Simulation summary

CdI2-type VI2 (P-3m1), -1.5% uniaxial strain along [1-100] / HSE06+D3 / volume: 33.1 Å³ per atom
Ca3AsBr3 (Pm-3m) / PET-OMat-S (machine-learned potential) / volume: 30.3 Å³ per atom
Cu$_2$TaMg (Pmmm) / HSE / volume: 15.2 Å³ per atom
ZnSrAsH (P3m1) / DFT-LDA / volume: 17.3 Å³ per atom
SnZn$_4$S$_5$ (I4/mmm) / HSE / volume: 18.0 Å³ per atom
SnPbSSe (R3m), ε$_{biax}$ = -1% in the (0001) plane / SevenNet-0 (machine-learned potential) / volume: 27.5 Å³ per atom
Nb$_2$Te (P4/nmm) / HSE06+D3(BJ) / volume: 19.6 Å³ per atom
AlZnTa$_4$N$_2$ (P$\bar{6}$m2) / HSEsol / volume: 13.5 Å³ per atom
Mo$_3$NbTa$_2$C$_3$ (P3m1) / r²SCAN / volume: 13.2 Å³ per atom
FeB (iron monoboride) (P$\bar{6}$m2), ε$_{biax}$ = +0.75% in the (11$\bar{2}$0) plane / r²SCAN / volume: 8.1 Å³ per atom; vs experiment: unstrained FeB (Pnma): volume = 8.23 Å³/atom (300 K, diffraction)
BiOF (bismuth oxide fluoride) (R$\bar{3}$m) / MACE-MPA-0+D3(BJ) (machine-learned potential) / volume: 15.7 Å³ per atom; vs experiment: BiOF (P4/nmm): volume = 14.57 Å³/atom (diffraction)
rhombohedral CsGeCl3 (R3m) / TPSS / volume: 34.2 Å³ per atom
Na$_2$CsSbSe$_3$S (Cm) / r2SCAN+SOC / volume: 32.9 Å³ per atom
AcBr$_2$I (Cmcm) / r²SCAN / volume: 34.9 Å³ per atom
L12 Rh$_3$Ti, under uniaxial strain of -1.5% in the [001] direction / HSE / volume: 13.7 Å³ per atom; vs experiment: unstrained Rh3Ti (Pm-3m): volume = 13.96 Å³/atom (diffraction)
CuRuNb$_2$ (Cmmm) / r²SCAN / volume: 15.3 Å³ per atom
Ir$_3$CoNb$_2$ (R$\bar{3}$m) / GGA-PBEsol / volume: 14.8 Å³ per atom
SnHgAsSb (R3m) / DFT-LDA / volume: 30.0 Å³ per atom
HgF (mercury(I) fluoride) (I4/mmm), at 4 gigapascals / HSE06+D3 / volume: 17.3 Å³ per atom; vs experiment: HgF (I4/mmm) at ambient pressure: volume = 18.25 Å³/atom (diffraction)
AlCo$_3$ (Fm$\bar{3}$m) / SevenNet-l3i5 (machine-learned potential) / volume: 11.3 Å³ per atom
GaLaOSe$_2$ (Aem2) / PBE0 / volume: 21.7 Å³ per atom
Ag$_2$Hf (P4/nmm) / r2SCAN+SOC / volume: 18.9 Å³ per atom
La3TlIn (Imm2) / PET-OMAD-S (machine-learned potential) / volume: 30.6 Å³ per atom
GaSiO$_3$ (P$\bar{3}$1m) / SevenNet-0 (machine-learned potential) / volume: 12.0 Å³ per atom
AlBN2 (P-4m2), at 5 GPa / r²SCAN / volume: 7.9 Å³ per atom
Sr4CoCuAg2N2 (I4/mmm) / BEEF-vdW / volume: 22.5 Å³ per atom
Pd$_8$Te (I4/mmm), under uniaxial strain of -2% in the [001] direction / PET-OMat-S (machine-learned potential) / volume: 15.9 Å³ per atom
alpha-Bi2O3 (P21/c), -0.8% biaxial strain in the (001) plane / GGA-PBEsol / volume: 16.1 Å³ per atom; vs experiment: unstrained Bi2O3 (P21/c): volume = 16.47 Å³/atom (diffraction)
AgSnBi (F-43m) / HSE / volume: 27.5 Å³ per atom
Ta$_2$Si (ditantalum silicide) (I4/mcm), ε$_{biax}$ = +2.4% in the (110) plane / GGA-PBEsol / volume: 16.3 Å³ per atom
AgCu2I4 (P-42m), +1.2% biaxial strain in the (001) plane / HSE / volume: 33.4 Å³ per atom
B3N2As (I-4m2), at 2.5 GPa / GGA-PBEsol / volume: 8.1 Å³ per atom